Calculated properties

Crystal	Space group	Case	Theory	Remark	Result	experiment
Co3CdN	Pm-3m	spins alternating (111) planes	PBEsol	-	average volume per atom 11 Å³ per atom	Co3CdN (Pm-3m): volume = 11.34 Å³/atom (diffraction)
Al2TeSe	R3m	-	PBE+D3(BJ)	-	lowest Γ-point phonon frequency excluding acoustic modes (imaginary reported as negative) 54.44 1/cm	-
ordered Zr0.5Hf0.5O2	P21212, orthorhombic	-	PBE	-	calculated bandgap 4.3 eV	-
TiMg2GeO6	R3, rhombohedral	-0.8% uniaxial deformation along [0001]	PBEsol	-	lattice parameter a 5.024 Å; lattice constant c 13.65 Å; calculated density 4.424 g cm⁻³; mean distance to the closest neighbouring atom 1.902 Å; smallest first-neighbour distance of germanium 1.852 Å; maximum distance from Ge to its first-shell neighbors 1.990 Å	-
SnHgEu4S6	P-3m1, trigonal	-	r2SCAN	doubtful: it includes the strain energy of another functional's geometry	E_form -1.7 eV per atom	-
ordered Sn0.5Ge0.25Si0.25	Pm, monoclinic	-	r2SCAN	-	average volume per atom 28 Å³ per atom	-
Be3Cd3SSe5	P3m1, trigonal	-	PBE	-	bulk modulus B_0 55 GPa	-
Ga3Al3NAs5	Pm	+1.2% uniaxial strain along [001]	PET-MAD-S 1.6 (machine-learned potential)	-	E_strain 1.084 meV atom⁻¹; stress along the uniaxial loading direction (positive for tension) 1.455 GPa	-
CuBS2	I-42d, tetragonal	biaxial ε_∥ = +2.4%, (001) plane	PET-OMAD-S (machine-learned potential)	-	E_strain 8.154 meV atom⁻¹; average in-plane stress (tensile positive) 3.911 GPa	-
Al2Cu5Ni	R-3m, rhombohedral	-	PBE	-	density of states within about 0.2 eV of the Fermi energy 0.331 states/eV per atom	-
ordered P2S1.5Se1.5	Cm, monoclinic	biaxial ε_∥ = +1.2%, (001) plane	PBE+D3(BJ)	-	E_strain 1.308 meV atom⁻¹; average in-plane stress (tensile positive) 1.044 GPa	-
WTaSe4	P-6m2, hexagonal	-	PBE+D3(BJ)	-	calculated density 9.146 g cm⁻³; mean distance to the closest neighbouring atom 2.565 Å; lattice parameter a 3.353 Å; lattice constant c 12.69 Å; mean bond length between the W site and its 6 nearest neighbours 2.549 Å	W0.50Ta0.50Se2 (alloy, CdCl2 type, R-3m): density = 8.999 g/cm³ (powder, X-ray density)
K2PdC2	P-3m1	-1.2% uniaxial strain along [0001]	HSE06	-	calculated direct band gap 2.175 eV	unstrained K2PdC2 (P-3m1): smallest direct gap = 2.55 eV (powder, diffuse reflectance)
ordered Ge0.5Si0.5O2	P21212, orthorhombic	biaxial ε_∥ = -1.2%, (100) plane	HSE06@PBE	-	calculated bandgap 5.6 eV	-
rhombohedral aluminium carbide	-	under biaxial strain of +4.5% in the (0001) plane, other dimensions fixed	PBE	-	lowest Γ-point phonon frequency excluding acoustic modes (imaginary reported as negative) 169.6 1/cm	-
BTO (BaTiO3)	Amm2, orthorhombic	biaxial ε_∥ = +0.75%, (010) plane	PBEsol	-	average volume per atom 13 Å³ per atom	unstrained BaTiO3 (Amm2): volume = 12.87 Å³/atom (diffraction)